formula & space group & system & experimental value & theory & remark & result \\
\hline
Sc₂Fe₁₇C₃ & #166 & - & - & PET-OMat-S (machine-learned potential) & - & lowest q = 0 optical phonon frequency ν_opt (minus sign if imaginary) 115.6 cm-1 \\
LuYIr6B4 & P6/mmm & - & - & PBEsol & - & N(E) within ~0.4 eV of E_F 0.346 states/eV per atom \\
LaAl₂C & #180 & - & - & MACE-MPA-0 (machine-learned potential) & without LO-TO splitting & maximum zone-center phonon frequency (no LO-TO splitting) 493 cm-1 \\
SrTiO₃ & #74 & -1.6% (001) biaxial strain & SrTiO3 (Pm-3m): electron mass 1.8 mₑ (roughly, a density-of-states mass, at light doping, below 9 K, from the electronic specific heat, on Nb-doped single crystals) & PBE & - & effective mass of electrons 0.63 mₑ \\
InAl₃N₄ & #156 & uniaxial strain ε = -1.2% along [0001] & - & PET-OMat-S (machine-learned potential) & - & lowest q = 0 optical phonon frequency ν_opt (minus sign if imaginary) 97.84 cm-1 \\
HgZnSiSe2S2 & P-4 & +3% biaxial strain in the (110) plane & - & PBEsol & - & effective mass of electrons 0.18 mₑ \\
Li₂CaMgAsPO₈ & #143 & - & - & MACE-MPA-0 (machine-learned potential) & - & lowest q = 0 optical phonon frequency ν_opt (minus sign if imaginary) -103.2 cm-1 \\
B3 AlSb & - & +1.6% (001) biaxial strain & unstrained AlSb (F-43m): volume 28.86 Å³/atom (diffraction) & MACE-MPA-0 (machine-learned potential) & - & cell volume per atom 30.3 Å³ per atom \\
ZnCl₂ & #122 & - & ZnCl2 (P21/c): volume 25.10 Å³/atom (diffraction) & PBEsol & - & cell volume per atom 25.5 Å³ per atom \\
GaAlAs₂ & #8 & - & - & PBEsol & - & calculated direct gap E_g,dir 0.769 eV \\
MgPtO2 & R-3m & - & - & LAK & - & N(E) within ~0.2 eV of E_F 0.902 states/eV per atom; average v_F 2.621 10⁵ m/s \\
Al₂PAs & #6 & uniaxial strain ε = +1.6% along [010] & - & PBE & - & first-shell As bond distance (max.) 2.480 angstrom; average strain perpendicular to the loading direction -0.396 % \\
MnFeNi₆ & #123 & uniaxial strain ε = -0.8% along [001] & - & MEAM (force field) & - & cell volume per atom 11.2 Å³ per atom \\
MgZnSn₂O₆ & #8 & - & - & PBEsol & - & effective mass of electrons 0.24 mₑ \\
HfZrO₄ & #7 & -0.5% (010) biaxial strain & - & PBEsol & - & lowest q = 0 optical phonon frequency ν_opt (minus sign if imaginary) 123.3 cm-1; ⟨ε_∞⟩ 5.144; orientationally averaged refractive index in the long-wavelength limit 2.268 \\
EuCrAl₃ & #194 & - & - & PBE+U & - & maximum local spin moment 6.700 μB \\
SnPtS4 & - & sheet, +1% biaxial strain in its plane & - & PBEsol & - & ionisation energy 6.31 eV \\
NaLiAsPN₄ & #82 & - & - & LDA & doubtful: it includes the strain energy of another functional's geometry & E_form -0.61 eV per atom \\
Li₂BiNbO₆ & #148 & -0.5% (0001) biaxial strain & - & r2SCAN & - & effective mass of electrons 0.66 mₑ \\
YScTa₂O₈ & #3 & +1.5% equibiaxial strain in (001), other strain components zero & - & PBEsol & - & total energy per atom referenced to zero strain 5.322 meV/atom; avg. in-plane stress (+ = tension) 5.070 GPa \\
La₃Rh₂ & #148 & - & - & BLYP & - & N(E) within ~0.4 eV of E_F 0.884 states/eV per atom \\
Sn2CGe & Pmn21 & - & - & PBEsol & - & E_form 0.54 eV per atom \\
SrPbRu2O6 & I-42m & - & - & LDA & - & N(E) within ~0.2 eV of E_F 0.744 states/eV per atom; spin polarisation in the vicinity of the Fermi level -18.69 %; maximum local spin moment 0.657 μB \\
Si5C3Ge2 & P3m1 & - & - & SCAN & - & cell volume per atom 13.5 Å³ per atom \\